Computed values

PET-OMAD-S (machine-learned potential) gives CaHf2W2S6 (P4/mmm) (remark: without LO-TO splitting) a highest zone-center phonon frequency of 395 cm⁻¹.
GW (G₀W₀@LDA) predicts that rocksalt YN (#225) has a calculated smallest direct gap of 1.265 eV. Measurements on it find a smallest direct gap of 1.45 eV (powder, optical absorption edge).
PBE gives TiW5N6 (#162) a formation energy of -0.43 eV per atom.
PBEsol gives SrHf5 (#10) ([010] axis strained uniaxially by +0.75%) a density of states within about 0.2 eV of the Fermi level of 1.231 states/eV per atom, an energy relative to the unstrained cell of 0.489 meV/atom and a uniaxial stress, positive in tension of 0.872 GPa.
PBE+SOC predicts that CuPt-ordered GaP0.5As0.5 (#160) has a calculated band gap of 0.97 eV. In experiments on GaP0.5As0.5 (alloy, F-43m), the band gap is 2.0 eV (300 K).
MACE-MPA-0 (machine-learned potential) predicts that LaLuO3 (#11) (+2% biaxial strain in (001), no Poisson relaxation) has an energy relative to the unstrained cell of 8.290 meV/atom and a mean in-plane stress, positive in tension of 4.281 GPa.
PBEsol predicts that TiV2RuO6 (#146) (+1% isotropic strain within the (0001) plane) has a lattice constant a of 4.931 Å, a lattice constant c of 14.24 Å, a density of 5.763 g/cm³, a mean distance to the nearest neighbour of 1.957 Å, a shortest distance from Ti to its first shell of neighbours of 1.928 Å and a longest distance from Ti to its first shell of neighbours of 2.066 Å.
PBEsol predicts that L12 Fe3Pd has a bulk modulus of 185 GPa.
LDA gives KSbO3 (#148) a calculated band gap of 2.65 eV.
PBE predicts that Nb3Co4B7 (#63) has a largest spin moment on one atom of 0.140 μB.
WC predicts that ScNbSi4 (#139) has a density of states within about 0.2 eV of the Fermi level of 0.545 states/eV per atom.
PBE gives HfVN2 (#123) (remark: not the ground state) a formation energy of -1.32 eV per atom.
vdW-DF-C09 gives SnSi3O8 (R3m) (remark: doubtful: it includes the strain energy of another functional's geometry) a formation energy of -2.15 eV per atom.
PBEsol predicts that CoNiAl3 (#160) (-2% isotropic strain within the (0001) plane) has a lattice constant a of 2.673 Å, a lattice constant c of 31.61 Å, a density of 5.058 g/cm³, a mean distance to the nearest neighbour of 2.491 Å, a shortest distance from Co to its first shell of neighbours of 2.447 Å and a longest distance from Co to its first shell of neighbours of 2.673 Å.
GFN1-xTB (tight binding) gives wurtzite Si0.5Ge0.5 a calculated smallest direct gap of 1.044 eV.
PBE predicts that SrMg2As2 (#164) has a volume of 25.7 Å³ per atom.
PBEsol predicts that an ultrathin sheet of SbAlSe2Te has a work function of 5.24 eV.
PBE gives ErCo6Al6 (#71) a volume of 13.5 Å³ per atom.
PET-OMat-S (machine-learned potential) gives CuRhAl (#47) a bulk modulus of 124 GPa.
PW91 predicts that ScZnAlO4 (#160) has a calculated band gap of 3.47 eV.
MACE-MPA-0+D3(BJ) (machine-learned potential) predicts that RbLiTa2O6 (#38) has a volume of 12.9 Å³ per atom.
PBEsol gives LaMn4Al8 (I4/mmm) (-0.75% biaxial strain in the (001) plane) a volume of 15.2 Å³ per atom.
MACE-MPA-0 (machine-learned potential) predicts that InGaAl2Sb4 (P3m1) (P3m1 order with 20% unlike pairs) has a volume of 31.3 Å³ per atom.
PBE gives ordered AlP0.5As0.5 (#160) ([0001] axis strained uniaxially by -1.5%) a static dielectric constant of 10.9.
PBEsol gives Pb2SnSeTe2 (#44) (-0.8% isotropic strain within the (010) plane) an energy relative to the unstrained cell of 1.755 meV/atom and a mean in-plane stress, positive in tension of -1.142 GPa.
PBE gives InBP2 (R3m) (remark: doubtful) a density of states within about 0.2 eV of the Fermi level of 0.055 states/eV per atom.
HSE06@PBE predicts that BaSrZr2O6 (#38) ([001] axis strained uniaxially by +1%) has a calculated band gap of 5.13 eV.
PBEsol gives TiVO4 (I-4m2) a net magnetic moment of 0.16 μB per atom.
PBEsol predicts that TiCoBi (#216) (constrained to the ZrCoBi lattice) has a mean electron effective mass of 2.28 electron masses.
PET-OMat-S (machine-learned potential) predicts that CoCu (#25) (-1.5% isotropic strain within the (001) plane) has an energy relative to the unstrained cell of 4.965 meV/atom and a mean in-plane stress, positive in tension of -4.712 GPa.
PBE gives cubic SrHfO3 a formation energy of -3.38 eV per atom. Experimentally, SrHfO3 (monoclinic) has a formation enthalpy of -1827 kJ/mol.
HSE06 gives LiGaSe2 (#160) a calculated band gap of 0.92 eV. Experiment gives LiGaSe2 (Pna21) a band gap of 3.34 eV (single crystal, 298 K).